Simulation summary

BiLiCs2F6 (Fm-3m, no. 225) was studied in r2SCAN meta-GGA, where its ΔH_f equals -2.86 eV atom⁻¹.
Within HSE06 hybrid DFT, As2TeSe2 (P21/c, no. 14) is found to have a calculated direct gap E_g^dir of 1.85 eV.
Within HSE06 hybrid DFT, BiGeTe3 (P-31m, no. 162) is found to have a calculated direct gap E_g^dir of 0.76 eV.
Within G0W0 from r²SCAN (with r²SCAN's spin-orbit coupling added), SnAg2CaS4 (I-42m, no. 121) is found to have a calculated G0W0+SOC direct–fundamental gap difference of 0.00 eV.
Within AFQMC on cohesion (with the RPA's size correction), Ca3N2 (P-3m1) is found to have an auxiliary-field QMC cohesive energy E_coh of 3.763 eV atom⁻¹ and a relative correlation contribution to the cohesive energy of 51 %.
a Bi2Ni2Nd(102) slab (P4/nmm, no. 129) (NSP calculation) was studied in r2SCAN meta-GGA (remark: perhaps lowered by a distortion), where its E_surf equals 0.69 J m⁻².
AlAsO4 (I-4) was studied in r²SCAN+rVV10, harmonic, where its lowest Γ-point optical phonon frequency (r2SCAN, negative if imaginary) equals 149 cm-1, its highest zone-centre mode frequency from r²SCAN, neglecting LO–TO splitting equals 970 cm-1, its lowest cell-doubling phonon frequency (r2SCAN, negative if imaginary) equals 40 cm-1, its r2SCAN most negative phonon frequency (0 if no imaginary modes) equals 0 cm-1, its phonon cutoff frequency from r2SCAN equals 1030 cm-1 and its mean vibrational frequency from the r²SCAN functional equals 469 cm-1.
Within r2SCAN meta-GGA, Zr2IrAl3 (P63/mmc) is found to have a mass density of 7.40 g/cm³, a decomposition energy (negative if stable) of 11 meV atom⁻¹, an E_coh of 5.72 eV atom⁻¹ and a DOS at E_F of 0.53 per eV per atom.
The (101) surface of Ce2Rh4Pt2B (P4/mmm) was studied in r2SCAN meta-GGA, where its E_surf equals 1.87 J m⁻².
Within r2SCAN meta-GGA, magnesium orthosilicate (Cmc21, no. 36) is found to have a magnetization M of 0.00 Bohr magnetons per atom.
Within r2SCAN meta-GGA, KZnSb (P-6m2) is found to have a V/N of 31.5 Å3/atom. In the lab, KZnSb (P63/mmc) shows a volume of 31.24 Å³/atom (diffraction).
PdCo2V (R-3m, no. 166) was studied in r2SCAN meta-GGA, where its magnetization M equals 0.28 Bohr magnetons per atom.
a chromium monogermanide(100) slab (P213, no. 198) was studied in r2SCAN meta-GGA, where its E_surf equals 1.15 J m⁻².
Pt6NiFe (P4/mmm, no. 123) was studied in r2SCAN meta-GGA, where its V/N equals 14.5 Å3/atom.
Within r²SCAN+rVV10, Pb3Na2S4 (C2/m, no. 12) is found to have a magnetization M of 0.00 Bohr magnetons per atom.
Within HSEsol, SrZn2N2 (P-3m1) is found to have a calculated band gap E_g of 1.76 eV. Measurements on it find a band gap of 1.6 eV (powder).
Within r2SCAN meta-GGA, NbVSnC (P-3m1) (remark: the magnetic order is undecided) is found to have a magnetization M of 0.00 Bohr magnetons per atom.
Within r2SCAN meta-GGA, Mg2TeO5 (C2/c, no. 15) is found to have a clamped-ion permittivity ε_∞ computed with the r2SCAN functional of 3.29.
The (010) surface of RaSbO2I (Cmcm) was studied in r²SCAN+rVV10, where its E_surf equals 0.40 J m⁻².
Within the RPA on a reaction (on r²SCAN's orbitals), CuAuSn (I4/mmm) is found to have an energy released on reaction with solid S (RPA) of 0.79 eV per S atom.
Within r²SCAN+rVV10, a t-tellurium(10-10) slab is found to have an E_surf of 0.23 J m⁻².
MgTh3C (Pm-3m, no. 221) was studied in r2SCAN meta-GGA, where its mass density equals 9.04 g/cm³, its decomposition energy (negative if stable) equals 22 meV atom⁻¹, its E_coh equals 5.60 eV atom⁻¹ and its DOS at E_F equals 0.66 per eV per atom.
Within r²SCAN+rVV10, LiSbS (P4/nmm) (remark: the crystal is unstable) is found to have an energy released on O2 uptake of 5.65 eV per molecule.
Within r2SCAN meta-GGA, an Al2Ca5(121) slab (Ibam, no. 72) is found to have an E_surf of 0.52 J m⁻².